First-principles data

Crystal & Symmetry & Case & Functional & Remark & Result & expt. \\
\hline
B4 Ga1 P5 & Imm2 & 0.5 GPa & PBEsol & - & volume per atom 12.9 Å^3/atom & - \\
Al5 As2 N1 P2 & R3m & - & PBE & doubtful: the gap is so narrow that the bands may be crossed or inverted & calculated lowest direct band-gap energy E_dir 0.029 eV & - \\
Ge1 O6 Ti2 & C222 & - & LAK & doubtful: it includes the strain energy of another functional's geometry & formation energy per atom -2.78 eV per atom & - \\
Ge4 S5 Sn1 & I4/mmm & - & MACE-MPA-0 (machine-learned potential) & - & volume per atom 21.6 Å^3/atom & - \\
Au4 In3 Sn1 & Pmm2 & uniaxial [001] strain of -3.6% & CHGNet 0.3.0 (machine-learned potential) & - & volume per atom 22.4 Å^3/atom & - \\
Zn2SSe & P-4m2 & - & PET-MAD-S 1.6 (machine-learned potential) & - & lowest zone-centre optic mode frequency (negative when imaginary) 85.22 cm⁻¹ & - \\
Al1 B1 P2 & P3m1 & - & r2SCAN & - & mass per unit volume 2.599 g/cc; mean nearest-neighbor separation 2.100 Å; length of lattice vector a 3.508 Å; cell parameter along the c axis 17.93 Å & - \\
Ti2PtNiSi4 & Pm & +1.6% biaxial strain in the (001) plane & r2SCAN & - & calculated bandgap energy 0.00 eV & - \\
Pb1 Si1 & P6_3/mmc & - & LDA (VWN) & doubtful & average v_F 8.604 10⁵ m/s & - \\
Al1 Hf2 K1 O6 & P4/mmm & - & SevenNet-0 (machine-learned potential) & - & formation energy per atom -2.50 eV per atom & - \\
Ag1 Cl1 S4 & I4_1/amd & - & WC & doubtful: the cell's symmetry or starting geometry may have kept it from a lower structure & DOS within ~0.4 eV of E_F 0.730 states/eV per atom & - \\
Cd2PI & R3m & +1.5% biaxial strain in the (0001) plane & PBEsol & - & (0001) out-of-plane strain -0.951 % & - \\
manganese metastannate & R3c & 2.5 GPa & RPBE & - & magnetization M 1.00 μB/atom & - \\
Mo1 Nb1 S8 Ti2 & C2/m & biaxially strained by -1% in the (100) plane & CHGNet 0.3.0 (machine-learned potential) & - & strain energy per atom 0.868 meV per atom; mean in-plane normal stress in the tension-positive convention -0.761 GPa & - \\
Mg5 S3 Se1 Te1 & Imm2 & - & MACE-MPA-0 (machine-learned potential) & without LO-TO splitting & highest phonon wavenumber at q = 0 (without LO–TO splitting) 367 cm⁻¹ & - \\
Hg2GeSe4 & Aem2 & - & r2SCAN & - & calculated bandgap energy 0.00 eV & Hg2GeSe4 (I-4): optical gap = 1.17 eV (at an unstated temperature, by diffuse reflectance) \\